Calculated properties

At the HSEsol level, GaV4S8 (space group F-43m) shows a lattice constant a of 9.707 Å. When it is measured, a = 9.665 Å (295 K, synchrotron powder X-ray diffraction).
According to BEEF-vdW, perovskite potassium zinc trifluoride has a lattice constant a of 4.168 Å. As measured, it has a = 4.06 Å (perovskite, cubic or pseudocubic cell).